- AuPd (R-3m, rhombohedral), -0.5% equibiaxial strain in (0001): DFT-PBEsol volume per atom 15.6 Å^3/atom
- CrSi₂ (P6₄22, hexagonal): DFT-PBEsol volume per atom 11.6 Å^3/atom [experimental value: volume 12.02 Å³/atom (diffraction)]
- SrBaF₄ (P4/nmm, tetragonal), -0.5% equibiaxial strain in (001): DFT-PBEsol volume per atom 17.5 Å^3/atom
- Pb₂GeSi₅ (Cmm2, orthorhombic): DFT (LDA) volume per atom 24.4 Å^3/atom
- Al₄As₃Sb (Cm, monoclinic), +4.5% equibiaxial strain in (010): DFT-PBEsol volume per atom 26.0 Å^3/atom
- Ni₃PtSi₄ (Pm, monoclinic), +3% uniaxial strain parallel to [010]: DFT-PBE volume per atom 13.1 Å^3/atom
- V₃Ti₃C₄ (P3m1, trigonal): DFT (LDA) volume per atom 10.8 Å^3/atom
- tetragonal perovskite VPbO₃, +0.75% equibiaxial strain in (001): CHGNet 0.3.0 (machine-learned potential) (remark: doubtful: it relaxed to a cell whose proportions differ from the given one's by over 8%) volume per atom 14.8 Å^3/atom [experimental value: unstrained VPbO3 (P4mm): volume 13.49 Å³/atom (293 K, diffraction)]
- AlGa₅As₆ (R3, rhombohedral), +2.4% equibiaxial strain in (0001): DFT-PBEsol volume per atom 23.6 Å^3/atom
- Ni₂GeSi (Pmm2, orthorhombic), +1.6% uniaxial strain parallel to [001]: MACE-MPA-0 (machine-learned potential) volume per atom 12.4 Å^3/atom
- Sn₂AuPd (P-3m1, trigonal), -0.75% uniaxial strain parallel to [0001]: PET-OMat-S (machine-learned potential) volume per atom 22.1 Å^3/atom
- Si2GeO6 (C2), +2.4% biaxial strain in the (001) plane: vdW-DF-C09 volume per atom 12.5 Å^3/atom
- Pt₃Ru₅ (P-6m2, hexagonal), -1% equibiaxial strain in (0001): MACE-MPA-0 (machine-learned potential) volume per atom 14.4 Å^3/atom
- Sn4S2SeTe (Pmmm): PET-OMAD-S (machine-learned potential) volume per atom 26.3 Å^3/atom
- Pb2BiTaO6 (P4/mmm): DFT-PBE volume per atom 15.6 Å^3/atom
- Li9Ge4 (P63/mmc), -1.2% uniaxial strain along [0001]: DFT-PBE volume per atom 15.7 Å^3/atom [experimental value: unstrained Li9Ge4 (Cmcm): volume 16.61 Å³/atom (diffraction)]
- rhombohedral MoS₂, +0.5% equibiaxial strain in (0001): PBE+D3(BJ) volume per atom 17.3 Å^3/atom [experimental value: unstrained MoS2 (R3m): volume 17.68 Å³/atom (diffraction)]
- FeTe (Cmme, orthorhombic), -2.4% equibiaxial strain in (001): rev-vdW-DF2 volume per atom 21.2 Å^3/atom [experimental value: unstrained FeTe (P63/mmc): volume 17.67 Å³/atom (diffraction)]
- AlGaNAs (Pmm2, orthorhombic), +1.5% uniaxial strain parallel to [100]: DFT (r2SCAN) volume per atom 16.1 Å^3/atom
- anatase HfO₂, -3% equibiaxial strain in (001): PET-OMAD-S (machine-learned potential) volume per atom 13.5 Å^3/atom [experimental value: unstrained HfO2 (P21/c): volume 11.53 Å³/atom (diffraction)]
- Cr₂V₃Sr₅O₁₅ (P-3m1, trigonal): PBE+U volume per atom 12.5 Å^3/atom
- Li2P3 (C2/m), at 6 GPa: PET-OMat-S+D3(BJ) (machine-learned potential) volume per atom 16.1 Å^3/atom
- VS (Cmcm, orthorhombic): PBE+D3(BJ)-ATM volume per atom 12.8 Å^3/atom [experimental value: VS (P63/mmc): volume 14.21 Å³/atom (diffraction)]
- Ga₂ZnNi (P-3m1, trigonal): DFT-PBEsol volume per atom 15.6 Å^3/atom
- Ni₈SiGe₃ (P-6m2, hexagonal), at 4 GPa: DFT-PBE volume per atom 11.5 Å^3/atom
- Co₂MoVSi₂ (P-4m2, tetragonal): SevenNet-l3i5 (machine-learned potential) volume per atom 13.8 Å^3/atom
- Co₂Mn (P-3m1, trigonal), at 7.5 GPa: PET-OMAD-S (machine-learned potential) volume per atom 9.7 Å^3/atom
- Na₄SeSO₈ (F222, orthorhombic), -1.2% uniaxial strain parallel to [100]: DFT (r2SCAN) volume per atom 13.1 Å^3/atom
- Si₂GeSn (R3m, rhombohedral), +1.6% uniaxial strain parallel to [1-100]: rSCAN volume per atom 24.6 Å^3/atom
- hcp Co (P6₃/mmc, hexagonal), -4.5% equibiaxial strain in (0001): DFT-PBE volume per atom 10.1 Å^3/atom [experimental value: unstrained Co (P63/mmc): volume 11.08 Å³/atom (diffraction)]
- CuCoBC (Amm2, orthorhombic): PET-OMat-S (machine-learned potential) volume per atom 8.3 Å^3/atom
- Ge₉Si₇ (Cm, monoclinic): DFT-PBEsol volume per atom 21.4 Å^3/atom